Q: What does MACE-MPA-0 (machine-learned potential) give for ZrW4Ti3Si8 (Pm) (remark: doubtful: it relaxed to a cell whose proportions differ from the given one's by over 8%)?
A: The G_VRH is 74.75 GPa, the aggregate Young's modulus Y (VRH) is 195.7 GPa, the ν_VRH is 0.309, the longitudinal acoustic velocity (polycrystalline average) is 5.662 km/s, the shear sound speed (polycrystalline) is 2.976 km/s and the ΘD (elastic) is 404.5 K.

Q: What does MEAM (force field) give for MnFe2Ni9 (P4/mmm) ((001) biaxial strain, ε = +2.25%)?
A: The strain energy Es is 8.678 meV/atom and the mean in-plane stress (negative in compression) is 5.301 GPa.

Q: What does DFT (PBE) give for Sc3In2N5 (I4/mmm) ((001) biaxial strain, ε = +1%)?
A: The strain energy Es is 2.389 meV/atom and the mean in-plane stress (negative in compression) is 3.095 GPa.

Task: estimate the DFT (PBE) result for a sheet of NbSnS4 (+1.5% uniaxial strain in its plane, at right angles to a shortest lattice vector, other dimensions held).
Answer: density of states within about 0.2 eV of the Fermi energy 0.456 states/eV per atom

Task: estimate the HSE06 hybrid DFT result for VTe (Cmcm).
Answer: computed bandgap energy 0.33 eV

Q: What does PET-OMat-S (machine-learned potential) give for BaNb3O6 (R3m) (+1% uniaxial strain along [0001], other dimensions held)?
A: The strain energy Es is 1.090 meV/atom and the uniaxial stress σ (positive in tension) is 2.628 GPa.

Task: estimate the PET-MAD-S 1.6 (machine-learned potential) result for PdMg (P4/mmm) (remark: doubtful: it relaxed to a cell whose proportions differ from the given one's by over 8%).
Answer: G_VRH 31.11 GPa, aggregate Young's modulus Y (VRH) 83.88 GPa, energy per atom referenced to the CsCl-type structure -0.49 meV/atom, ν_VRH 0.348, longitudinal acoustic velocity (polycrystalline average) 4.395 km/s and shear sound speed (polycrystalline) 2.120 km/s

Task: estimate the PET-OMat-S (machine-learned potential) result for Hf3Zr (Pmm2) ((010) biaxial strain, ε = +2.4%).
Answer: strain energy Es 15.35 meV/atom and mean in-plane stress (negative in compression) 4.397 GPa

Q: What does DFT (PBE) give for Cd3Be3SSe5 (P3m1)?
A: The c13 is 35.58 GPa, the c33 is 136.0 GPa, the c44 is 18.19 GPa, the ν_VRH is 0.319, the longitudinal acoustic velocity (polycrystalline average) is 4.207 km/s and the shear sound speed (polycrystalline) is 2.169 km/s.

Q: What does r2SCAN meta-GGA give for Ti3MoSi4 (Pm)?
A: The cell volume per atom is 14.5 Å3/atom.

Q: What does DFT (PBE) give for TmCr4C4 (P42/n) (remark: 4f levels left out)?
A: The computed k-mesh bandgap (can be wider than the actual bandgap, values under 0.1 eV given as 0) is 0.00 eV.

Q: What does DFT-LDA give for CuSnO3 (R-3) (fixed MnSnO3 cell)?
A: The density of states within about 0.2 eV of the Fermi energy is 0.867 states/eV per atom and the highest spin moment of any atom is 0.580 μ_B.

Task: estimate the PET-MAD-S 1.6 (machine-learned potential) result for Al4PAsSb2 (P3m1).
Answer: cell volume per atom 25.5 Å3/atom

Q: What does rev-vdW-DF2 give for MnTiSe2Br2 (Pmm2)?
A: The formation energy is -0.98 eV atom⁻¹.

Task: estimate the PBE0 result for CdMgSSe (P3m1).
Answer: computed smallest direct gap 3.135 eV

Q: What does DFT (PBEsol) give for Yb2Ti2O7 (Fd-3m) ((001) biaxial strain, ε = +4.5%) (remark: without LO-TO splitting)?
A: The highest optical phonon frequency at Γ is 761 cm⁻¹.

Task: estimate the DFT (PBE) result for RuMo (Pm-3m).
Answer: calculated density 10.86 g/cm^3, ⟨dNN⟩ 2.695 Å, a 3.112 Å and mean bond length between the Ru site and its 8 nearest neighbours 2.695 Å

Q: What does PBEsol+D3 give for ZnHg3SeTe3 (P4/mmm)?
A: The computed bandgap energy is 0.00 eV.

Task: estimate the PBE+D3(BJ) result for WMoS4 (P-6m2) (uniaxially strained by -2% along [11-20]).
Answer: a 3.145 Å, c-axis lattice parameter 12.13 Å, calculated density 6.600 g/cm^3, ⟨dNN⟩ 2.393 Å, minimum first-shell distance around W 2.397 Å and longest center-to-vertex distance in the W coordination polyhedron 2.412 Å

Q: What does DFT (PBE) give for Ga3AlO6 (Cm) (uniaxially strained by +1.6% along [010])?
A: The conduction-band effective mass is 0.26 mₑ.

Task: estimate the PET-OMat-S (machine-learned potential) result for Sb4AlP2As3 (I-4m2) (remark: without LO-TO splitting).
Answer: highest optical phonon frequency at Γ 324 cm⁻¹

Q: What does DFT (PBE) give for V6GaSi (Pm-3) (-4.5% biaxial strain in the (001) plane)?
A: The density of states within about 0.2 eV of the Fermi energy is 1.125 states/eV per atom.

Q: What does DFT (PBEsol) give for C5Si (P3m1) (+1.5% biaxial strain in the (0001) plane, other dimensions held)?
A: The ⟨dNN⟩ is 1.593 Å, the minimum first-shell distance around C is 1.530 Å and the longest center-to-vertex distance in the C coordination polyhedron is 1.673 Å.

Q: What does DFT (PBEsol) give for Ga7AlSb8 (Pmm2) (-1.6% biaxial strain in the (001) plane)?
A: The longest center-to-vertex distance in the Sb coordination polyhedron is 2.650 Å and the ε⊥ (normal to the (001) plane) is 1.481 %.

Q: What does LAK give for γ-WO3?
A: The computed smallest direct gap is 1.920 eV.
As measured, it has a smallest direct gap of 3.5 eV (direct optical gap, photoelectrochemical).

Task: estimate the DFT (PBE) result for WTa3N4 (P2/m).
Answer: computed bandgap energy 0.00 eV

Q: What does rev-vdW-DF2 give for Mo2SSe2Te (Pm) (uniaxially strained by -2% along [010])?
A: The cell volume per atom is 20.9 Å3/atom.

Q: What does rev-vdW-DF2 give for CdCl2-type NiCl2 (R-3m) (-1% biaxial strain in the (0001) plane)?
A: The a is 3.414 Å, the c-axis lattice parameter is 17.07 Å, the calculated density is 3.745 g/cm^3, the ⟨dNN⟩ is 2.375 Å, the minimum first-shell distance around Ni is 2.375 Å and the longest center-to-vertex distance in the Ni coordination polyhedron is 2.375 Å.
Experimentally, unstrained NiCl2 (R-3m) has a = 3.47 Å and a density of 3.55 g/cm³.

Q: What does r2SCAN meta-GGA give for alpha-PbO?
A: The computed bandgap energy is 1.54 eV.
Experimentally, PbO (P4/nmm) has a band gap of 1.92 eV (α-PbO litharge, tetragonal).

Q: What does vdW-DF2 give for fcc Pd?
A: The cell volume per atom is 17.1 Å3/atom.
Measurements on it find a volume of 14.71 Å³/atom (diffraction).

Task: estimate the DFT-LDA result for a free-standing 2D crystal of In4Te2SeS (uniaxial Δa/a0 = +0.75%, with a the shortest lattice vector) (remark: doubtful).
Answer: ionization energy 5.52 eV

Q: What does SevenNet-0 (machine-learned potential) give for Mn4HgPb (P-6m2) (+2.4% biaxial strain in the (10-10) plane)?
A: The cell volume per atom is 18.6 Å3/atom.